First-principles data

According to WC, rutile HfO2 in P42/mnm (uniaxial strain ∥ [100]: -3%) has a volume of 12.4 Å³/atom. In the lab, unstrained HfO2 (P21/c) shows a volume of 11.53 Å³/atom (diffraction).
At the PBE+D3(BJ) level, PbSiP2 in R3m (biaxially strained by +0.8% in the (0001) plane) shows a volume of 25.8 Å³/atom.
According to SevenNet-l3i5 (machine-learned potential), Cr in Im-3m has a volume of 11.6 Å³/atom. In the lab, it shows a volume of 11.99 Å³/atom (diffraction).
At the PBEsol level, NbZr3C4 in R-3m (biaxially strained by +2% in the (0001) plane) shows a volume of 12.6 Å³/atom.
At the PBEsol level, Ga3In2P2As3 in Cm (biaxially strained by +1.5% in the (010) plane) shows a volume of 24.1 Å³/atom.
According to PBE+D3(BJ), SnSSe in P3m1 has a volume of 24.1 Å³/atom.
According to Tersoff (force field), SiGe in R-3m (biaxially strained by +1% in the (0001) plane) has a volume of 21.6 Å³/atom.
According to PET-OMat-S (machine-learned potential), Al3Ga2InN6 in Cm (biaxially strained by -1.2% in the (010) plane) has a volume of 11.6 Å³/atom.